Calculated properties

formula; symmetry; case; method; remark; result; experiment
tetragonal Fe3Co4Al; P4/mmm; Zn atom occupying a Co lattice site, 1/16 substitution; DFT (PBEsol); -; "D(E) averaged from about 0.4 eV below to about 0.4 eV above E_F 0.709 states/eV per atom; spin polarization near E_F -46.41 %; total spin moment m_s of the cell 54.28 Bohr magnetons; maximum local spin moment 2.771 Bohr magnetons"; -
cubic copper selenophosphate; P-43m; neutral Se-site vacancy, 32 atoms per supercell, pure elements as reference; r2SCAN meta-GGA; -; ΔE_f 1.37 eV; -
trigonal CsNaPH; P3m1; (11-20)-oriented surface, thickness t = 20.3 Å; rMS-RPBEl; -; ionization energy 2.70 eV; -
B-type yttrium(III) oxide; -; H atom occupying an O lattice site (site 5 of 5), 1/18 substitution; r2SCAN meta-GGA; -; "computed largest energy gap near the Fermi level 3.695 eV; computed E_LUMO − E_HOMO 0.653 eV"; undoped Y2O3 (cubic, Ia-3): band gap 5.6 eV
cubic TiTaNbIr; F-43m; (110)-oriented surface, thickness t = 11.2 Å; r2SCAN+SOC; doubtful: it includes the strain energy of another functional's geometry; E_surf 2.54 J/m²; -
tetragonal Ra2MgF6; I4/mmm; (100)-oriented surface, thickness t = 6.1 Å; SOGGA; -; computed smallest direct gap 5.653 eV; -
cubic TiIrCuAl; F-43m; (110)-oriented surface, thickness t = 8.5 Å; r2SCAN+D3(BJ)-ATM; -; E_surf 2.13 J/m²; -
monoclinic Au3Cd5; C2/c; -; DFT-LDA; -; D(E) averaged from about 0.4 eV below to about 0.4 eV above E_F 0.226 states/eV per atom; -
tetragonal YbNi4As2; P42/mnm; -; DFT (PBEsol); -; E_form -0.62 eV per atom; -
Sr2RuCo3Ge4; C222; Fe substituting for Co (site 2 of 3), 1 in 9; HSE06 hybrid DFT; -; substitutional energy 1.21 eV; -
orthorhombic InAl2As3; Pmn21; -; HSE12s; -; "computed largest energy gap near the Fermi level 1.692 eV; computed E_LUMO − E_HOMO 1.692 eV"; -
tetragonal LaPdCuSn2; P4/nmm; -; BLYP; -; D(E) averaged from about 0.2 eV below to about 0.2 eV above E_F 0.465 states/eV per atom; -
cubic AuNiBi; F-43m; Al atom occupying a Ni lattice site, 1/8 substitution; DFT (PBEsol); doubtful; substitutional energy -0.09 eV; -
Mg5GaSn; P4/mmm; -; DFT-LDA; doubtful; D(E) averaged from about 0.4 eV below to about 0.4 eV above E_F 0.279 states/eV per atom; -
cubic CaTl3; Pm-3m; -; DFT (PBEsol); -; cell volume per atom 27.0 A^3/atom; volume 27.54 Å³/atom (diffraction)
trigonal ordered HfS1.5Se0.5; P3m1; neutral S on the Se site, 24-site supercell; evGW0@PBEsol; -; "computed largest energy gap near the Fermi level 1.580 eV; computed E_LUMO − E_HOMO 1.580 eV"; -
tetragonal BaCaSb; P4/nmm; -; vdW-DF3-opt1; -; D(E) averaged from about 0.2 eV below to about 0.2 eV above E_F 1.590 states/eV per atom; -
HPbOI; -; P atom occupying an O lattice site in a sheet, dopant: P, 16.7%; DFT (PBEsol); doubtful; vacuum work function 4.62 eV; -
tetragonal RuRh4Pt4; I4/mmm; (100)-oriented surface, thickness t = 8.2 Å; r2SCAN meta-GGA; -; vacuum work function 4.75 eV; -
hexagonal Hf3IrAu2Al3; P-62m; -; SG4; doubtful: it includes the strain energy of another functional's geometry; E_form -0.76 eV per atom; -
ScGa2AlN4; Cmmm; Ti substituting for Ga, 1 in 8; AM05; doubtful: the moment doesn't fit the electron count, so bands are partly filled on this k-mesh; "total spin moment m_s of the cell 0.528 Bohr magnetons; maximum local spin moment 0.333 Bohr magnetons"; -
LiAuS2; C2/m; -; DFT (PBEsol); -; "b lattice parameter 3.557 Å; c lattice constant 6.365 Å; lattice parameter β (conventional cell) 119.6 deg"; -
tetragonal Mg2ZrPt3; P4/mmm; neutral Pt-site vacancy (next to 8 Mg and 4 Pt), 24-site supercell; r2SCAN meta-GGA; -; "mean outward relaxation of the nearest neighbours around the defect -0.013 Å; maximum host-atom displacement 0.027 Å"; -
Ir3CuZn4; I4/mmm; Li substituting for Zn, 25% Li; HSE06 hybrid DFT; -; D(E) averaged from about 0.4 eV below to about 0.4 eV above E_F 0.378 states/eV per atom; -
monoclinic GdBiO4; P21/c; (001)-oriented surface, thickness t = 7.7 Å; DFT (PBEsol); -; maximum local spin moment 6.844 Bohr magnetons; -
tetragonal NaBaNb2O6; P4/mmm; -; r2SCAN meta-GGA; -; "cell length a 5.693 Å; c lattice constant 4.038 Å"; -
orthorhombic Sr2Bi2O5; Pnma; Cd atom occupying a Bi lattice site (site 2 of 2), 1/8 substitution; HSE06 hybrid DFT; -; "computed largest energy gap near the Fermi level 1.828 eV; computed E_LUMO − E_HOMO 0.716 eV; total spin moment m_s of the cell 1 Bohr magnetons; maximum local spin moment 0.478 Bohr magnetons"; -
tetragonal ordered Nb2.5Ta0.5Ge2; P4/m; -; r2SCAN meta-GGA; -; computed energy band gap 0.00 eV; -
BaBePH; P3m1; (11-20) surface, 13.9 Å film; HISS; -; computed energy band gap 2.37 eV; -
triclinic MgAuSe2O6; P-1; neutral interstitial O, 30-site supercell; r2SCAN meta-GGA; doubtful: the average over energy may be far from the value at the Fermi level itself, and can even change the other way; D(E) averaged from about 0.4 eV below to about 0.4 eV above E_F 0.108 states/eV per atom; -
hexagonal CaVGe3; P63/mmc; (10-10)-oriented surface, thickness t = 21.3 Å; r2SCAN+D3(BJ)-ATM; -; vacuum work function 4.14 eV; -
tetragonal CuTi4InSe8; I-4m2; -; HSE06 hybrid DFT; -; maximum local spin moment 0.867 Bohr magnetons; -